Simulation summary

1. CaRuPb2O6 (space group R-3): r2SCAN a-axis length 5.936 Å, unit-cell parameter c 13.54 Å, mass density 7.854 g/cm³, average nearest-neighbor distance ⟨d_NN⟩ 2.075 Å, shortest O–X distance (X in the first shell) 1.928 Å, distance from O to its farthest first-shell neighbor 1.928 Å
2. Mn8NbRu3 (space group No. 156): PBEsol a-axis length 4.621 Å, unit-cell parameter c 7.570 Å, mass density 9.912 g/cm³, average nearest-neighbor distance ⟨d_NN⟩ 2.385 Å
3. C14H12N2O4 (space group P-1), -0.8% biaxial strain in the (001) plane: HSE06+D3 a-axis length 3.812 Å, b-axis length 8.780 Å, unit-cell parameter c 9.772 Å, mass density 1.498 g/cm³, average nearest-neighbor distance ⟨d_NN⟩ 1.131 Å, shortest O–X distance (X in the first shell) 1.053 Å; vs observed: C14H12N2O4 (P-1): a = 3.875, b = 8.906, c = 10.016 Å (on the paper's own axes)
4. CuNbO3 (space group C2/m): r2SCAN a-axis length 9.532 Å, b-axis length 8.539 Å, unit-cell parameter c 6.749 Å, mass density 4.944 g/cm³, average nearest-neighbor distance ⟨d_NN⟩ 1.842 Å, interaxial angle β in the conventional cell 90.83 °; vs observed: a = 9.499, b = 8.439, c = 6.768 Å (powder X-ray diffraction, on the paper's own axes)
5. CuNiSiSr (space group No. 186), uniaxial [11-20] strain of -0.8%: r2SCAN a-axis length 4.062 Å, unit-cell parameter c 10.61 Å, mass density 5.241 g/cm³, average nearest-neighbor distance ⟨d_NN⟩ 2.519 Å, shortest Cu–X distance (X in the first shell) 2.386 Å, distance from Cu to its farthest first-shell neighbor 2.457 Å
6. N2OTaY (space group No. 26): HSE06 a-axis length 3.654 Å, b-axis length 6.139 Å, unit-cell parameter c 5.774 Å, mass density 8.048 g/cm³, average nearest-neighbor distance ⟨d_NN⟩ 2.023 Å, shortest N–X distance (X in the first shell) 1.898 Å
7. BrF2Rb (space group No. 166): PBEsol a-axis length 4.550 Å, unit-cell parameter c 17.98 Å, mass density 3.143 g/cm³, average nearest-neighbor distance ⟨d_NN⟩ 2.188 Å
8. Sc3IrRhSn (space group I4/mmm): r2SCAN a-axis length 4.473 Å, unit-cell parameter c 22.55 Å, mass density 8.080 g/cm³, average nearest-neighbor distance ⟨d_NN⟩ 2.837 Å
9. β-acetonitrile (C2H3N), uniaxial [010] strain of +1.5%: HSE06+D3 (remark: doubtful: two programs disagree under rVV10) a-axis length 5.977 Å; vs observed: C2H3N (Cmc21): a = 6.187, b = 5.282, c = 7.887 Å (206 K, diffraction, on the paper's own axes)
10. NpSi2 (space group No. 15), +2% biaxial strain parallel to (010): PBEsol a-axis length 5.597 Å, b-axis length 5.444 Å, unit-cell parameter c 7.670 Å, mass density 8.919 g/cm³, average nearest-neighbor distance ⟨d_NN⟩ 2.518 Å, shortest Np–X distance (X in the first shell) 2.957 Å; vs observed: unstrained NpSi2 (tetragonal, C_c (ThSi2 type), I41/amd): density 9.03 g/cm³ (calculated from lattice constants, X-ray)
11. AlMo8NiTi2 (space group No. 2), pressurized to 3 GPa: r2SCAN a-axis length 5.029 Å, b-axis length 6.344 Å, unit-cell parameter c 6.812 Å, mass density 8.739 g/cm³, average nearest-neighbor distance ⟨d_NN⟩ 2.615 Å, shortest Al–X distance (X in the first shell) 2.709 Å
12. AlC2Cr2Ti (space group No. 194), pressurized to 20 GPa: PBEsol a-axis length 2.796 Å, unit-cell parameter c 17.23 Å, mass density 5.777 g/cm³, average nearest-neighbor distance ⟨d_NN⟩ 2.047 Å, shortest Al–X distance (X in the first shell) 2.551 Å, distance from Al to its farthest first-shell neighbor 2.796 Å; vs observed: AlC2Cr2Ti (P63/mmc) at ambient pressure: density 5.04 g/cm³ (ceramic); AlC2Cr2Ti (P63/mmc) at ambient pressure: a = 2.926, c = 17.867 Å (295 K, powder X-ray diffraction)
13. ordered Pb2Cu2Te0.5S0.5Se2 (space group No. 2), -2.4% biaxial strain parallel to (100): r2SCAN a-axis length 6.740 Å, b-axis length 7.220 Å, unit-cell parameter c 7.963 Å, mass density 7.886 g/cm³, average nearest-neighbor distance ⟨d_NN⟩ 2.573 Å, shortest Te–X distance (X in the first shell) 2.671 Å
14. BGaNSb (space group No. 156), pressurized to 4.5 GPa: r2SCAN+rVV10 a-axis length 3.211 Å, unit-cell parameter c 19.65 Å, mass density 6.143 g/cm³, average nearest-neighbor distance ⟨d_NN⟩ 1.976 Å, shortest Ga–X distance (X in the first shell) 1.896 Å, distance from Ga to its farthest first-shell neighbor 3.417 Å
15. AgPPt5 (space group No. 123): r2SCAN a-axis length 3.921 Å, unit-cell parameter c 7.074 Å, mass density 17.01 g/cm³, average nearest-neighbor distance ⟨d_NN⟩ 2.526 Å
16. Mg3MoN3 (space group No. 63), +0.8% biaxial strain parallel to (001): r2SCAN a-axis length 8.466 Å, b-axis length 8.750 Å, unit-cell parameter c 4.387 Å, mass density 4.310 g/cm³, average nearest-neighbor distance ⟨d_NN⟩ 2.033 Å, shortest Mg–X distance (X in the first shell) 2.129 Å
17. Ti7C2N5 (space group C2/m), at 12 GPa: r2SCAN a-axis length 9.871 Å, b-axis length 2.978 Å, unit-cell parameter c 8.936 Å, mass density 5.454 g/cm³, average nearest-neighbor distance ⟨d_NN⟩ 2.091 Å, shortest N–X distance (X in the first shell) 2.086 Å
18. AlHf2O6Rb (space group No. 123): PBEsol a-axis length 5.908 Å, unit-cell parameter c 4.052 Å, mass density 6.639 g/cm³, average nearest-neighbor distance ⟨d_NN⟩ 2.023 Å
19. LiH3O2 (space group C2/m), +1.5% biaxial strain in the (001) plane: HSE06+D3 a-axis length 7.378 Å, b-axis length 8.315 Å, unit-cell parameter c 3.093 Å, mass density 1.575 g/cm³, average nearest-neighbor distance ⟨d_NN⟩ 1.148 Å, shortest O–X distance (X in the first shell) 0.967 Å; vs observed: LiH3O2 (C2/m): a = 7.37, b = 8.26, c = 3.19 Å (diffraction, on the paper's own axes); unstrained LiH3O2 (monoclinic, C2/m): density 1510 kg/m³ (298 K)
20. Br2CuFeI2 (space group No. 1), +1% biaxial strain parallel to (010): HSE06 a-axis length 6.373 Å, b-axis length 6.331 Å, unit-cell parameter c 7.021 Å, mass density 3.938 g/cm³, average nearest-neighbor distance ⟨d_NN⟩ 2.452 Å, shortest Br–X distance (X in the first shell) 2.363 Å
21. 1T-PtSe2 (space group P-3m1): r2SCAN+D3(BJ) a-axis length 3.732 Å, mass density 9.325 g/cm³, average nearest-neighbor distance ⟨d_NN⟩ 2.514 Å, shortest Se–X distance (X in the first shell) 2.514 Å, distance from Se to its farthest first-shell neighbor 2.514 Å; vs observed: a = 3.728, c = 5.081 Å (Cd(OH)2 type, 293 K, X-ray powder diffraction), density 9.53 g/cm³
22. CoO3Pd (space group No. 148): r2SCAN a-axis length 4.968 Å, unit-cell parameter c 13.86 Å, mass density 7.176 g/cm³, average nearest-neighbor distance ⟨d_NN⟩ 1.926 Å
23. Sb2Se2Te (space group No. 166), uniaxial [11-20] strain of +1%: HSE06+D3 a-axis length 4.091 Å, unit-cell parameter c 29.57 Å, mass density 6.111 g/cm³, average nearest-neighbor distance ⟨d_NN⟩ 2.852 Å, shortest Te–X distance (X in the first shell) 3.128 Å, distance from Te to its farthest first-shell neighbor 3.131 Å; vs observed: unstrained Sb2Se2Te (hexagonal, R-3m): a = 4.12, c = 29.5 Å (single crystal, approximate, end of single-phase solid solution range)
24. ordered Cd0.25Hg0.75Se0.5Te0.5 (space group No. 160), pressurized to 2 GPa: r2SCAN a-axis length 4.447 Å, unit-cell parameter c 43.47 Å, mass density 7.544 g/cm³, average nearest-neighbor distance ⟨d_NN⟩ 2.702 Å, average Hg-site bond length (4 nearest neighbors) 2.730 Å
25. hexachlorobenzene (C6Cl6): r2SCAN+D3(BJ) a-axis length 7.973 Å, b-axis length 3.767 Å, unit-cell parameter c 16.32 Å, mass density 2.156 g/cm³, average nearest-neighbor distance ⟨d_NN⟩ 1.554 Å, interaxial angle β in the conventional cell 116.5 °
26. FeTi2Ga2 (space group P4/mbm), -1.5% biaxial strain in the (001) plane: PBEsol a-axis length 6.258 Å, unit-cell parameter c 3.664 Å, mass density 6.736 g/cm³, average nearest-neighbor distance ⟨d_NN⟩ 2.458 Å, shortest Ga–X distance (X in the first shell) 2.427 Å, distance from Ga to its farthest first-shell neighbor 2.662 Å
27. Ge5Te6 (space group No. 166): r2SCAN+rVV10 a-axis length 4.078 Å, unit-cell parameter c 61.78 Å, mass density 6.318 g/cm³, average nearest-neighbor distance ⟨d_NN⟩ 2.836 Å, shortest Te–X distance (X in the first shell) 2.781 Å, distance from Te to its farthest first-shell neighbor 3.162 Å
28. NbAu2 (space group P6/mmm), +2% biaxial strain in the (0001) plane: r2SCAN a-axis length 4.754 Å, unit-cell parameter c 2.724 Å, mass density 15.16 g/cm³, average nearest-neighbor distance ⟨d_NN⟩ 2.724 Å, shortest Nb–X distance (X in the first shell) 2.724 Å, distance from Nb to its farthest first-shell neighbor 3.064 Å; vs observed: unstrained NbAu2 (P6/mmm): a = 4.63, c = 2.73 Å (diffraction)
29. Au6Bi3SbSn2 (space group No. 38), uniaxial [001] strain of -1.6%: r2SCAN a-axis length 5.807 Å, b-axis length 5.802 Å, unit-cell parameter c 17.21 Å, mass density 12.41 g/cm³, average nearest-neighbor distance ⟨d_NN⟩ 2.823 Å, shortest Bi–X distance (X in the first shell) 2.853 Å
30. AlNTi2 MAX phase: r2SCAN a-axis length 2.977 Å, unit-cell parameter c 13.62 Å, mass density 4.344 g/cm³, average nearest-neighbor distance ⟨d_NN⟩ 2.263 Å; vs observed: a = 2.991, c = 13.619 Å (H phase), density 4.31 g/cm³ (H phase, 298 K, from X-ray lattice parameters)
31. Mo4NbW2 (space group No. 12), uniaxial [001] strain of +0.8%: r2SCAN a-axis length 18.22 Å, b-axis length 4.483 Å, unit-cell parameter c 2.774 Å, mass density 12.44 g/cm³, average nearest-neighbor distance ⟨d_NN⟩ 2.724 Å, shortest Mo–X distance (X in the first shell) 2.706 Å
32. CoIrRhV (space group No. 47), +1.6% biaxial strain parallel to (001): r2SCAN a-axis length 3.664 Å, b-axis length 3.802 Å, unit-cell parameter c 3.717 Å, mass density 12.99 g/cm³, average nearest-neighbor distance ⟨d_NN⟩ 2.610 Å, shortest Co–X distance (X in the first shell) 2.610 Å